crystal; space group; system; experimental value; theory; theoretical E_gap [eV]
PbCrO4; I41/amd; -; PbCrO4 (monazite, monoclinic P21/n, P21/c): band gap = 2.3 eV (optical absorption); HSE06 hybrid DFT; 2.68
Ga2GeSi2Te3; R3m, No. 160; -; -; HSE06 hybrid DFT; 0.00
CoAuO2; P63/mmc; -; -; HSE06 hybrid DFT; 1.45
NaAg2Fe5S9; P21; -; -; r2SCAN meta-GGA; 0.56
Ti5Ge3; P63/mcm, No. 193; -; band gap = 0 eV (metallic, no gap); r2SCAN meta-GGA; 0.00
Ni2PdCu2; I4/mmm, No. 139; -; -; r2SCAN meta-GGA; 0.00
Ba2SrNb2As4; Pmn21, No. 31; -; -; r2SCAN meta-GGA; 0.00
CuCoF8; C2/c, No. 15; -; -; r2SCAN meta-GGA; 0.25
SrCoGe; I41md; -; -; r2SCAN meta-GGA; 0.00
ordered AgGa0.5Al0.5S2; I-4, No. 82; -; -; HSE06 hybrid DFT; 2.70
Ag2SnTe2S; Cmc21; -; -; G0W0 with spin-orbit coupling; 0.44
Y3BiO6; Cmc21; -; -; r2SCAN+rVV10; 2.06
Bi6RuO12; P-1; -; -; HSE06 hybrid DFT; 0.43
Pd16S7; I-43m; no spin; Pd16S7 (cubic, I-43m): band gap = 0 eV (a metal, no gap); r2SCAN+rVV10; 0.00
Nb2MoO6; P2/c, No. 13; -; -; r2SCAN+U; 0.46
Mn(SH)Br; Pmn21, No. 31; -; -; HSE06 hybrid DFT; 3.67
Be3Te8SeO16F12; Pm; -; -; G0W0 with spin-orbit coupling; 6.11
In2Ge; P63/mmc, No. 194; -; -; r2SCAN meta-GGA; 0.00
lanthanum nickel manganite; Cc, No. 9; -; La2NiMnO6 (P21/c): optical gap = 1.42 eV (assuming direct allowed transitions, at an unstated temperature, from a Tauc plot of absorption, on a polycrystal); r2SCAN+U; 2.06
Ba5NiO2; P-1, No. 2; -; -; r2SCAN meta-GGA; 0.00
MgAl6P4Te4; F-43m, No. 216; -; -; r2SCANh; 2.24
Zn3TiN2; Cm, No. 8; no spin; -; r2SCAN meta-GGA; 0.00
TcCo2Zn; I4/mmm, No. 139; -; -; DFT (PBEsol); 0.00
Sr2CuNiCoFeN4; P1, No. 1; -; -; r2SCAN meta-GGA; 0.35
Cu3Te4Cl4; Cmce; -; -; HSE06 hybrid DFT; 1.26
HgBeSe2; I-42d, No. 122; -; -; HSE06 hybrid DFT; 1.89
silicon nitride imide; P63/m, No. 176; -; -; DD-RSH-CAM; 5.38
SrCaSi2F12; R-3; -; -; HSE06 hybrid DFT; 9.93
ordered TiGe0.5Si1.5; C2221, No. 20; -; -; r2SCAN meta-GGA; 0.00
AgInO(AsO4); P21/c, No. 14; -; -; r2SCAN+rVV10; 0.65
NiRh2Pd2CdZn4; P4/mmm, No. 123; -; -; r2SCAN meta-GGA; 0.00
Cs9SrW5TcO24; P1, No. 1; -; -; HSE06 hybrid DFT; 4.09